InGaS₂ [P6̄m2], Cd-for-In substitution (CdIn), with 12.5% cadmium by DFT-LDA => theoretical maximum bandgap in the neighbourhood of the Fermi energy 0.471 eV, theoretical highest occupied to lowest unoccupied eigenvalue gap 0.000 eV
NbMoTi₂Si₄ [Pmm2], Mn-for-Ti substitution (MnTi) (next to 4 Mo and 6 Si), site fraction 1/8 by PET-OMat-S (machine-learned potential) => ΔE_sub 0.74 eV
(010)-oriented CdHg₄ZnSe₆ surface [Cm], 12.8 Å thick by PBE+D3(BJ) => ionization potential (IP) 5.47 eV
Sn₂SSe [Pmn2₁], Br-for-S substitution (BrS), site fraction 1/8 by r2SCAN+rVV10 => cell length a 4.031 Å, cell length b 11.49 Å, lattice constant c 4.519 Å, avg. dopant–NN distance (3 neighbors) 3.015 Å, per-atom volume change ΔV/V_0 0.622 %
ZrTiGe2 [Pmma], neutral Ge-on-Zr antisite, 32-atom cell by GGA-PBEsol => electronic density of states near the Fermi level (within about 0.4 eV) 0.591 states/eV per atom
SrPbHfTiO6 [I-4] by GGA-PBE => volume per atom 13.1 Å3/atom
(112̄0)-oriented Be₃ZnS₂Te₂ surface [R3m], 9.6 Å thick by r²SCAN => E_vac − E_CBM 3.43 eV
(001)-oriented molybdenum surface [Im3̄m], 6.3 Å thick by GGA-PBE (remark: doubtful: it includes the strain energy of another functional's geometry) => surface energy γ 3.23 J m-2; vs measured: Mo (bcc, Im-3m): mean surface energy = 2.2 J/m²
ZrPI [P3m1], nanosheet, 1-layer by PBE+D3(BJ) => cleaving energy 0.48 J m-2
(100)-oriented Zn₃O₂S surface [Imm2], 5.2 Å thick by HSE06@PBE => theoretical min. direct gap 3.403 eV
MgZn₅O₆ [Cm], Fe-for-Zn substitution (FeZn) (site 3 of 5), with 20% iron by PBE0 (remark: doubtful) => theoretical maximum bandgap in the neighbourhood of the Fermi energy 1.226 eV
Hg₄SeS₃ [Pmm2] by GGA-PBEsol => D_calc 7.697 g/cm³, average nearest-neighbour interatomic distance 2.563 Å, cell length a 4.206 Å, cell length b 8.423 Å, lattice constant c 5.954 Å, mean S–neighbor distance (4 nearest neighbors) 2.555 Å
ZrSe3 [P21/m], neutral Se interstitial, 32-atom cell, Se-rich by PET-OMAD-S (machine-learned potential) (remark: doubtful: it includes the strain energy of another functional's geometry) => energy of formation 1.20 eV
In2SeS [P3m1] by PBE+D3(BJ) => isotropic shear modulus μ (Hill approximation) 15.64 GPa, VRH Young's modulus 39.60 GPa, elastic stiffness c11 68.03 GPa, elastic stiffness c12 23.37 GPa, elastic stiffness c13 13.43 GPa, elastic stiffness c33 34.85 GPa
SbNiO₃ [R3], neutral antisite Sb on the Ni sublattice (SbNi) (site 1 of 2), relative to the pure elements, supercell of 40 atoms by GGA-PBE => energy of formation 1.44 eV
(112̄0)-oriented titanium(II) oxide surface [P6̄m2], 5.6 Å thick by PBEsol+U => electronic density of states near the Fermi level (within about 0.2 eV) 0.831 states/eV per atom
Li₂In₂TaNb₃N₈ [C222] by SevenNet-0 (machine-learned potential) => formation energy from the elements -0.61 eV atom⁻¹
lithium aluminium oxide [P4₁2₁2] by GLLB-SC => theoretical energy band gap 8.35 eV
ZrNbB₄ [Immm] by PET-OMat-S (machine-learned potential) => formation energy from the elements -0.86 eV atom⁻¹
4H-niobium(IV) selenide, nanosheet, 1-layer by PBE+D3(BJ) => average nearest-neighbour interatomic distance 2.602 Å, out-of-plane distance between the outermost atoms 3.370 Å, cell length a 3.433 Å
FeCo3B2 [Fmm2], (110) surface, 5.5 Å film by GGA-PBE => magnetic moment 0.96 Bohr magnetons per atom
Ti2ZrCN2 [P3m1], (11-20) surface, 6.2 Å film by GGA-PBEsol => surface energy γ 3.05 J m-2
diiron trioxide [R3̄c] by SevenNet-l3i5 (machine-learned potential) => volume per atom 9.9 Å3/atom; vs measured: Fe2O3 (C2/c): volume = 10.07 Å³/atom (293 K, diffraction)
antifluorite dilithium selenide, Cl-for-Se substitution (ClSe), site fraction 1/16 by HSE (remark: doubtful) => net spin magnetic moment per cell 0.000 Bohr magnetons, largest on-site spin moment 0.000 Bohr magnetons
(112̄0)-oriented NiFe surface [R3̄m], 3.7 Å thick by GGA-PBEsol => vacuum work function 4.39 eV
(001)-oriented titanium(IV) oxide-II surface [Pbcn], 4.9 Å thick by DFT-LDA => E_vac − E_CBM 4.83 eV; vs measured: TiO2 (phase not stated): electron affinity = 4 eV
Bi₃SbAs₂Se₃Te₆, nanosheet by rVV10 => theoretical energy band gap 0.50 eV
(010)-oriented IrNiGeSi surface [Pmc2₁], 11.8 Å thick by rev-vdW-DF2 (remark: doubtful) => electronic density of states near the Fermi level (within about 0.2 eV) 0.340 states/eV per atom
(100)-oriented Mg₃SSeTe surface [Imm2], 8.5 Å thick by PET-MAD-S 1.6 (machine-learned potential) => surface energy γ 0.48 J m-2
HfZrS4 [P21/m], (010) surface, 3.8 Å film by GGA-PBEsol => average nearest-neighbour interatomic distance 2.401 Å, z_max − z_min of the slab's atomic positions 3.443 Å, shortest interatomic distance d_min 2.339 Å
GaAl4P5 [I-4], (100) surface, 8.7 Å film by GGA-PBE => ionization potential (IP) 5.56 eV
Zn₂SeTe [P3m1], I-for-Te substitution (ITe), site fraction 1/9 by GGA-PBEsol => ΔE_sub 0.79 eV